First-principles data

## HgN₄WZn₂ (No. 31)
r2SCAN results
cell volume per atom: 13.3 Å^3/atom

## Fe₄Hf₃LuO₁₂ (No. 1)
r²SCAN+U results
cell volume per atom: 11.4 Å^3/atom

## Be₅S₂Se₃ (No. 36)
HSE06 results
cell volume per atom: 15.9 Å^3/atom

## Ca2CoNi3 (R-3m)
PBE results
cell volume per atom: 15.6 Å^3/atom

## BiCaPt₄ (No. 216)
r2SCAN results
cell volume per atom: 18.8 Å^3/atom

## BeCl₂ (beryllium chloride) (No. 199)
r²SCAN0 results
cell volume per atom: 26.5 Å^3/atom
measured: BeCl2 (Ibam): volume 22.58 Å³/atom (diffraction)

## zincite (zinc oxide)
PBE results
cell volume per atom: 12.3 Å^3/atom
measured: volume 11.90 Å³/atom (293 K, diffraction)

## CdCo₂F₆ (No. 71)
r²SCAN+rVV10 results
cell volume per atom: 11.0 Å^3/atom

## AlHSe (No. 156)
r²SCAN+rVV10 results
cell volume per atom: 21.2 Å^3/atom

## Cs₂Se₃Zr (No. 63)
HSEsol results
cell volume per atom: 36.5 Å^3/atom

## CsGaO₂ (No. 42)
r²SCAN+U results
cell volume per atom: 22.0 Å^3/atom

## B₂Fe₃ (No. 65)
r2SCAN results
cell volume per atom: 9.0 Å^3/atom

## BMnRe (No. 180)
r2SCAN results
cell volume per atom: 10.9 Å^3/atom

## Cs₂H₆NaY (No. 225)
r2SCAN results
cell volume per atom: 19.8 Å^3/atom

## CaHfO₈Ta₂ (No. 3)
r2SCAN results
cell volume per atom: 12.4 Å^3/atom

## magnesite (MgCO3) (R-3c)
r2SCAN results
cell volume per atom: 9.3 Å^3/atom
measured: volume 9.30 Å³/atom (diffraction)

## WO2F2 (P212121)
r²SCAN+rVV10 results
cell volume per atom: 14.4 Å^3/atom

## CoMnO₆Sr₂ (No. 139)
r²SCAN+U results
cell volume per atom: 11.4 Å^3/atom

## BrCl₅Pt₃ (No. 1)
r²SCAN+rVV10 results
cell volume per atom: 23.2 Å^3/atom

## As₂Co₂La (No. 129)
PBE results
cell volume per atom: 16.9 Å^3/atom
measured: As2Co2La (I4/mmm): volume 17.21 Å³/atom (298 K, diffraction)

## F₆HgTl₂Zn (No. 148)
HSE06 results
cell volume per atom: 16.4 Å^3/atom

## Ti₂U (No. 160)
r²SCAN+D4 results
cell volume per atom: 18.4 Å^3/atom

## ScFeGa5 (P4/mmm)
r2SCAN results
cell volume per atom: 16.2 Å^3/atom

## As₂Te (No. 164)
r²SCAN+rVV10 results
cell volume per atom: 25.8 Å^3/atom

## GaSc (No. 63)
r2SCAN results
cell volume per atom: 19.9 Å^3/atom
measured: volume 19.98 Å³/atom (diffraction)

## OsOF₅ (osmium oxide pentafluoride) (No. 62)
r²SCAN+rVV10 results
cell volume per atom: 13.1 Å^3/atom
measured: volume 14.82 Å³/atom (diffraction)

## HNaO₆P₂ (No. 9)
r2SCAN results
cell volume per atom: 13.1 Å^3/atom

## AgHgIO (No. 24)
r²SCAN+D4 results
cell volume per atom: 24.9 Å^3/atom

## Lu3O4F (Cc)
r2SCAN results
cell volume per atom: 13.5 Å^3/atom

## CrF₆Hg₃Se₂ (No. 164)
r²SCAN+rVV10 results
cell volume per atom: 18.4 Å^3/atom

## GeRuSc (No. 189)
r2SCAN results
cell volume per atom: 16.1 Å^3/atom

## Ba2MoO5 (Pnma)
r2SCAN results
cell volume per atom: 15.3 Å^3/atom